Computed values

We ran DFT (r2SCAN) on Sr2RuS4 (I4/mmm) (at 1 GPa) and found that its volume per atom is 22.5 Å3/atom.

In experiments on C24H28N2O4 (C2/c) at ambient pressure, the volume is 9.47 Å³/atom (173 K, diffraction). We ran r²SCAN+D3(BJ) on C24H28N2O4 (C2/c) (pressure: 3 GPa) and found that its volume per atom is 7.7 Å3/atom.

When InAlPSb (P3m1) is calculated with DFT (r2SCAN), the calculated band gap Eg is 0.43 eV.

We ran DFT (r2SCAN) on manganese mononitride (MnN) (I4/mmm) and found that its volume per atom is 9.2 Å3/atom.

We ran hybrid DFT (HSE06) on Ga2B3N5 (Cm) and found that its calculated band gap Eg is 4.24 eV.

When Zr4Rh4SbAs3 (P-43m) is calculated with DFT (PBEsol), the electron effective mass m* is 0.32 m_e.

In the lab, PbSe0.5Te0.5 (alloy, Fm-3m) shows a band gap of 0.3 eV (300 K, optical gap). When Pb2SeTe (Pmn2_1) is calculated with evGW0@PBEsol, the calculated band gap Eg is 0.85 eV.

When FeAg2 (Pnma) (using the FePd2 cell parameters) is calculated with DFT (LDA), the density of states N(E) averaged over approximately EF ± 0.4 eV is 0.672 states/eV per atom, the spin polarisation near the Fermi level is -52.78 % and the maximum spin magnetic moment on a single atom is 2.601 Bohr magnetons.

When Ga3Al5N7P (P3m1) is calculated with revPBE0 (remark: doubtful: the run may have ended in a false, metastable or unconverged electronic or spin state), the calculated band gap Eg is 0.74 eV.

When YWN3 (R3c) is calculated with DFT (PBEsol), the single-crystal elastic constant C33 is 229.8 GPa, the single-crystal elastic constant C44 is 37.52 GPa, the ν_VRH is 0.382, the vL (polycrystal) is 5.545 km s⁻¹, the transverse sound velocity vt of the polycrystalline aggregate is 2.427 km s⁻¹ and the Debye characteristic temperature from elastic data is 356.4 K.

We ran SevenNet-0+D3(BJ) (machine-learned potential) on Cd2InSbO6 (R3) and found that its ΔHf is -1.46 eV atom⁻¹.

We ran r²SCAN+D3(BJ) on SeO2Cl2 (Fdd2) and found that its a is 10.19 Å, its length of lattice vector b is 14.55 Å, its unit-cell parameter c is 6.045 Å, its mass density is 2.695 g/cm³, its mean nearest-neighbour distance is 1.824 Å and its shortest center-to-vertex distance in the Se coordination polyhedron is 1.604 Å.

We ran MS-PBEl on ScRh4Ga3 (Pmmm) and found that its ΔHf is -0.85 eV atom⁻¹.

We ran DFT (PBEsol) on ZnSnS2 (Pmmm) and found that its density of states N(E) averaged over approximately EF ± 0.4 eV is 0.140 states/eV per atom.

When Cs3H2F (Cmmm) is calculated with WC, the electron effective mass m* is 0.43 m_e.

When CuInSnTe4 (I-4) is calculated with MACE-MPA-0 (machine-learned potential), the single-crystal elastic constant C44 is 17.74 GPa, the ν_VRH is 0.279, the vL (polycrystal) is 2.761 km s⁻¹, the transverse sound velocity vt of the polycrystalline aggregate is 1.529 km s⁻¹ and the Debye characteristic temperature from elastic data is 156.7 K.

We ran r²SCAN+rVV10 on Pb2CaB6O12 (R-3) (-2.25% equibiaxial strain in (0001)) and found that its hole effective mass (harmonic mean over directions) is 1.546 m_e, its strain energy per atom is 8.368 meV/atom and its mean in-plane normal stress in the tension-positive convention is -4.963 GPa.

We ran DFT (r2SCAN) on Y5FeAg4 (P4/mmm) and found that its density of states N(E) averaged over approximately EF ± 0.2 eV is 0.884 states/eV per atom, its spin polarisation near the Fermi level is -23.39 % and its maximum spin magnetic moment on a single atom is 2.432 Bohr magnetons.

When L10 iron platinum (P4/mmm) (pressure: 8 GPa) is calculated with WC, the calculated band gap Eg is 0.00 eV.

We ran hybrid DFT (HSE06) on Ag4SeF2 (P2/m) and found that its density of states N(E) averaged over approximately EF ± 0.2 eV is 0.091 states/eV per atom.

When Mn5Co (P-62m) (+3% shear, axes [0001] and [11-20]) is calculated with DFT (PBEsol), the reflectance at 589 nm is 72.74 %, the index of refraction n for 589 nm light is 4.893, the absorption index k at 589 nm is 6.089, the index of refraction n for 193 nm light is 0.898 and the absorption index k at 193 nm is 2.066.

We ran DFT (r2SCAN) on 1T-palladium diselenide (+2.4% shear, axes [0001] and [1-100]) and found that its mean nearest-neighbour distance is 2.526 Å, its shortest center-to-vertex distance in the Pd coordination polyhedron is 2.526 Å and its maximum distance from Pd to its first-shell neighbors is 2.528 Å.

When CdSnO2 (Pmm2) (pressure: 8 GPa) is calculated with rVV10, the hole effective mass (harmonic mean over directions) is 0.327 m_e.

We ran DFT (LDA) on tin diselenide (SnSe2) (P6_3/mmc) (remark: doubtful) and found that its density of states N(E) averaged over approximately EF ± 0.2 eV is 0.271 states/eV per atom and its energy per atom referenced to the I4/mcm structure is 59.44 meV/atom.

We ran PET-OMAD-S (machine-learned potential) on PdGaCl6 (P-1) and found that its ΔHf is -0.67 eV atom⁻¹.

When SrAl6 (P4/mmm) is calculated with DFT (r2SCAN), the mass density is 2.684 g/cm³, the mean nearest-neighbour distance is 2.692 Å, the a is 4.346 Å, the unit-cell parameter c is 8.174 Å and the average distance from the Al site to the atoms in its nearest-neighbour shell is 2.623 Å.

We ran SevenNet-0 (machine-learned potential) on V6AlSn (Pm-3) and found that its vL (polycrystal) is 5.648 km s⁻¹, its transverse sound velocity vt of the polycrystalline aggregate is 2.669 km s⁻¹ and its Debye characteristic temperature from elastic data is 365.7 K.

When Kr (solid, Fm-3m) at ambient pressure is measured, the exciton binding energy is 1.5 eV (single crystal, n=1 Frenkel exciton) and the refractive index is 1.346 (at 546.1 nm, solid at the triple point). When krypton (Kr) (Fm-3m) (pressure: 4 GPa) is calculated with G0W0+BSE, the binding energy Eb of the lowest-energy direct exciton is 0.977 eV, the energy of the lowest optically active exciton is 10.49 eV and the real part of the complex refractive index at 589 nm with excitonic effects is 1.577.

We ran MS-B86bl on Mn2NbB4 (Immm) and found that its net magnetic moment μ is 0.59 μB per atom.

We ran DFT (PBEsol) on Nb2B3 (Cmcm) and found that its volume per atom is 9.9 Å3/atom.

We ran rev-vdW-DF2 on Ga2Al2Se3S (P3m1) (at 3 GPa) and found that its calculated band gap Eg is 0.76 eV.

We ran DFT (r2SCAN) on Ca2Ni2GaSn3 (Cm) (at 0.5 GPa) and found that its density of states N(E) averaged over approximately EF ± 0.2 eV is 0.340 states/eV per atom.